GGA-PBEsol gives LiCaSb (space group P4/nmm) ((001) plane strained biaxially by +3%) a cell volume per atom of 25.0 Å3/atom. PET-OMAD-S (machine-learned potential) gives Ti3CN2 (space group Immm) (-1.6% biaxial strain in the (001) plane) a cell volume per atom of 9.3 Å3/atom. rev-vdW-DF2 predicts that WReS4 (space group P-6m2) (at 1.5 GPa) has a cell volume per atom of 17.2 Å3/atom. GGA-PBE gives ordered Ga0.5Al0.5N (space group Pmn2_1) (under uniaxial strain of -2.4% in the [100] direction) a cell volume per atom of 11.0 Å3/atom. GGA-PBE predicts that delafossite PdCoO2 (space group R-3m) (pressure: 6 GPa) has a cell volume per atom of 10.2 Å3/atom. PET-OMat-S (machine-learned potential) predicts that Ge2GaSbTe5 (space group Cm) has a cell volume per atom of 32.8 Å3/atom. GGA-PBEsol predicts that ordered Sn0.5Ge0.5O2 (space group Cmmm) ((001) plane strained biaxially by -0.75%) has a cell volume per atom of 10.7 Å3/atom. revTPSS predicts that NaMgBi (space group P4/nmm) has a cell volume per atom of 29.0 Å3/atom. DFT-LDA predicts that ordered Cd0.2Zn0.8Se (space group I-4m2) has a cell volume per atom of 22.9 Å3/atom. GGA-PBEsol predicts that lithium chloride (space group P6_3mc) has a cell volume per atom of 20.1 Å3/atom. As measured, LiCl (Fm-3m) has a volume of 17.00 Å³/atom (diffraction). GGA-PBEsol gives ordered Ga0.8In0.2N (space group R-3m) a cell volume per atom of 10.0 Å3/atom. GGA-PBEsol predicts that cubic perovskite barium germanate (space group Pm-3m) (pressure: 4 GPa) has a cell volume per atom of 11.7 Å3/atom. PBE+U predicts that Ba2MnO3 (space group C2/c) has a cell volume per atom of 18.5 Å3/atom. Experimentally, Ba2MnO3 (Cc) has a volume of 17.88 Å³/atom (diffraction). PW91 gives Ba2CuSe3 (space group P-6) a cell volume per atom of 40.2 Å3/atom. r²SCAN predicts that YSb (space group F-43m) has a cell volume per atom of 41.8 Å3/atom. In the lab, YSb (Fm-3m) shows a volume of 29.28 Å³/atom (diffraction). MACE-MPA-0 (machine-learned potential) predicts that ordered Mg0.5Zn0.5O (space group Cm) has a cell volume per atom of 12.3 Å3/atom. GGA-PBE gives LiCuS (space group P6_3/mmc) ((0001) plane strained biaxially by +2%) a cell volume per atom of 15.5 Å3/atom. SevenNet-l3i5 (machine-learned potential) predicts that VWO5 (space group I4mm) (pressure: 3 GPa) has a cell volume per atom of 17.1 Å3/atom. PET-OMAD-S+D3(BJ) (machine-learned potential) predicts that Na2CO3 (space group P63/mmc) has a cell volume per atom of 11.9 Å3/atom. Measurements on Na2CO3 (C2/m) find a volume of 11.39 Å³/atom (110 K, diffraction). rev-vdW-DF2 gives Ge3Sn2C3 (space group P3m1) (under uniaxial strain of +2.4% in the [0001] direction) a cell volume per atom of 16.8 Å3/atom. GGA-PBEsol gives fluorite-type PtSn2 a cell volume per atom of 22.4 Å3/atom. When it is measured, the volume is 22.19 Å³/atom (diffraction). GGA-PBE predicts that beta-MgPd3 (space group Pm-3m) has a cell volume per atom of 15.6 Å3/atom. PBE+D3 predicts that Cd2SnCuO4 (space group P4mm) has a cell volume per atom of 14.8 Å3/atom. DFT-LDA predicts that Ru (space group Fm-3m) has a cell volume per atom of 13.2 Å3/atom. In the lab, Ru (P63/mmc) shows a volume of 13.55 Å³/atom (diffraction).